Computed values

At the PBE+D3 level, Al2AsSb in R3m shows an electron effective mass of 0.08 m0.
According to PBE+D3(BJ), GeSSe in P3m1 (remark: without LO-TO splitting) has a maximum zone-center phonon frequency (no LO-TO splitting) of 352 cm-1.
As measured, MgAl2O4 (Fd-3m) has a density of 3.55 g/cm³ (spinel) and a = 8.09 Å (diffraction). According to PBEsol, magnesium aluminate spinel has a density of 3.549 g/cm3, a mean nearest-neighbour (NN) spacing of 1.926 angstrom, a lattice constant a of 8.106 angstrom and a shortest Al nearest-neighbor distance of 1.923 angstrom.
According to PBE+D3(BJ), W3MoSe3Te5 in Pm has an electronic DOS in a window of about ±0.4 eV centered on the Fermi energy of 0.295 states/eV per atom.
According to LDA, GeSi3O8 in C2 has a calculated band-gap energy of 4.83 eV.
Experiment gives Pt (Fm-3m) a shear modulus of 64 GPa (approximate, sample dependent), a Young's modulus of 165 GPa (fcc, 298 K, annealed), a C11 of 347 GPa (cubic, single crystal, 298 K) and a C12 of 254 GPa (fcc). According to PBEsol, platinum (Pt) has an electronic DOS in a window of about ±0.2 eV centered on the Fermi energy of 1.790 states/eV per atom, a mean Fermi speed of 4.352 10⁵ m/s, a polycrystalline shear modulus in the Voigt-Reuss-Hill approximation of 70.18 GPa, an isotropic Young's modulus in the Voigt–Reuss–Hill (VRH) scheme of 194.9 GPa, a C11 of 363.8 GPa and a C12 of 256.0 GPa.
At the optB88-vdW level, AsSbSe2Te in R3m shows a mean atomic volume of 27.3 A^3/atom.
At the PBE level, NbMo2CrN4 (niobium molybdenum chromium nitride) in P2/m shows a calculated band-gap energy of 0.00 eV.
At the r²SCAN+rVV10 level, GeSi3 in R3m (-3% (0001) biaxial strain) shows a calculated Eg (direct) of 1.716 eV.
According to r2SCAN, Ba2Mn3As2O2 in I-4m2 has a total magnetic moment per atom of 0.50 μB/atom.
Experiment gives unstrained SiO2 (Fd-3m) a volume of 15.04 Å³/atom (diffraction). At the PBE level, SiO2 in Fd-3m (-1.2% uniaxial strain along [001]) shows a mean atomic volume of 17.3 A^3/atom.
At the PET-OMat-S (machine-learned potential) level, copper(II) selenide (CuSe) in P4/nmm (remark: doubtful: it includes the strain energy of another functional's geometry) shows a ΔE relative to P63/mmc of 34.10 meV/atom.
At the LDA level, ScGe2SbTe5 in P3m1 (remark: doubtful: the gap is so narrow that the bands may be inverted) shows a hole effective mass (harmonic mean over directions) of 0.088 m0.
At the TPSS level, TiZr2WSi4 (titanium zirconium tungsten silicide) in Pmm2 (remark: doubtful: it includes the strain energy of another functional's geometry) shows an enthalpy of formation of -0.45 eV/atom.
According to r2SCAN, Ti2TaVSi4 (titanium tantalum vanadium silicide) in Pmmm (+0.75% uniaxial deformation along [010]) has an electronic DOS in a window of about ±0.2 eV centered on the Fermi energy of 0.481 states/eV per atom, a strain energy per atom of 0.271 meV/atom and an axial stress under uniaxial loading (tensile positive) of 1.022 GPa.
At the r2SCAN level, brownmillerite-type Sr2In2O5 (-0.8% uniaxial deformation along [100]) (remark: doubtful) shows a hole effective mass (harmonic mean over directions) of 0.756 m0.
At the WC level, Ti2PdCoSi4 (titanium palladium cobalt silicide) in Pm shows a calculated band-gap energy of 0.00 eV.
According to PBE, a freestanding sheet of vanadium disulfide (VS2) has a workfunction of 5.90 eV.
According to PET-OMat-S (machine-learned potential), TaAlN2 (tantalum aluminum nitride) in P-6 has a mean atomic volume of 10.8 A^3/atom.
At the PBE+D3(BJ) level, ZnSiN2 in R3m (at 5 GPa) shows a hole effective mass (harmonic mean over directions) of 0.622 m0.
At the EAM (force field) level, Fe3Co2Ni intermetallic in P-3m1 shows a bulk modulus B0 of 168 GPa.
At the PBEsol level, Ca2ScNbO6 (calcium scandium niobium oxide) in P4/mmm (keeping the Sr2ScNbO6 lattice) shows a mean nearest-neighbour (NN) spacing of 2.115 angstrom and a mean distance between the calcium site and the 12 closest atoms of 2.867 angstrom.
At the PBEsol level, FeNiB2 (iron nickel boride) in I-4m2 (-3% (110) biaxial strain) shows a total magnetic moment per atom of 0.19 μB/atom.
According to r2SCAN, lutetium niobate (LuNbO4) in P-4m2 has a mean atomic volume of 11.2 A^3/atom.
At the PBE+D3(BJ) level, CdHg2Zn2S5 (cadmium mercury zinc sulfide) in Imm2 (under biaxial strain of +1.5% in the (010) plane, other dimensions fixed) shows an electron effective mass of 0.08 m0.
According to revPBE+SOC, HfAg3C (hafnium silver carbide) in Pm-3m has a calculated band-gap energy of 0.00 eV.
At the MACE-MPA-0 (machine-learned potential) level, Zn6MoWN8 in Pm (+1.5% biaxial strain in the (010) plane) shows a mean atomic volume of 12.8 A^3/atom.
At the LAK level, InGaSb2 (indium gallium antimonide) in P3m1 shows an enthalpy of formation of -0.28 eV/atom.
At the PBE level, TiNbO4 (titanium niobium oxide) in Pmn2_1 (remark: doubtful) shows an electronic DOS in a window of about ±0.4 eV centered on the Fermi energy of 0.463 states/eV per atom.
As measured, unstrained PbS (Fm-3m) has a band gap of 0.4 eV (298 K). At the GW (G₀W₀@PBE) level, galena (PbS) in Fm-3m (+2.4% uniaxial strain along [001]) shows a calculated band-gap energy of 0.67 eV.
According to HSE06@PBE, TaSbO5 in Pm (+3.6% uniaxial strain along [010]) has a calculated Eg (direct) of 2.623 eV.
In the lab, unstrained LaTaO4 (Cmc21) shows a volume of 13.70 Å³/atom (diffraction). At the PBEsol level, LaTaO4 in I-4m2 (+1% uniaxial strain along [110]) shows a mean atomic volume of 16.0 A^3/atom.